DFT results

- Cu2O(SO4) (copper(II) oxysulfate) (C2/m): HSE06 high-frequency dielectric constant ε∞ 3.21, refr. index 1.79, birefringence 0.130, optical reflectivity at photon energies below Eg 0.080, electronic polarizability volume 9.65 Å³ per formula unit [experimental value: refractive index = 1.82 (at 589 nm, middle principal value)]
- Fe2ScSnO6 (P1): r2SCAN+U and HSE06 high-frequency dielectric constant ε∞ 4.59, ionic contribution to the dielectric constant 11.2, refr. index 2.14, birefringence 0.067, optical reflectivity at photon energies below Eg 0.132, electronic polarizability volume 14.7 Å³ per formula unit
- ZnAl4O7 (C2/c): r2SCAN high-frequency dielectric constant ε∞ 2.82, ionic contribution to the dielectric constant 14.3, refr. index 1.68, birefringence 0.037, optical reflectivity at photon energies below Eg 0.064, electronic polarizability volume 12.3 Å³ per formula unit
- CuSc5Se8 (F-43m): HSE06 high-frequency dielectric constant ε∞ 7.06, refr. index 2.66, birefringence 0.000, optical reflectivity at photon energies below Eg 0.205, electronic polarizability volume 54.4 Å³ per formula unit
- Sr2GeSe2S2 (Ama2): HSE06 high-frequency dielectric constant ε∞ 5.02, refr. index 2.24, birefringence 0.112, optical reflectivity at photon energies below Eg 0.146, electronic polarizability volume 25.5 Å³ per formula unit
- NaPrTe2 (Fd-3m): HSE06 high-frequency dielectric constant ε∞ 6.64, refr. index 2.58, birefringence 0.000, optical reflectivity at photon energies below Eg 0.194, electronic polarizability volume 20.8 Å³ per formula unit
- V5O12 (C2): r2SCAN+U and HSE06 high-frequency dielectric constant ε∞ 4.29, ionic contribution to the dielectric constant 11.5, refr. index 2.07, birefringence 0.190, optical reflectivity at photon energies below Eg 0.122, electronic polarizability volume 29.6 Å³ per formula unit
- CsSmGeS4 (P212121): r2SCAN and r2SCAN+rVV10 high-frequency dielectric constant ε∞ 4.52, ionic contribution to the dielectric constant 4.67, refr. index 2.13, birefringence 0.241, optical reflectivity at photon energies below Eg 0.130, electronic polarizability volume 25.0 Å³ per formula unit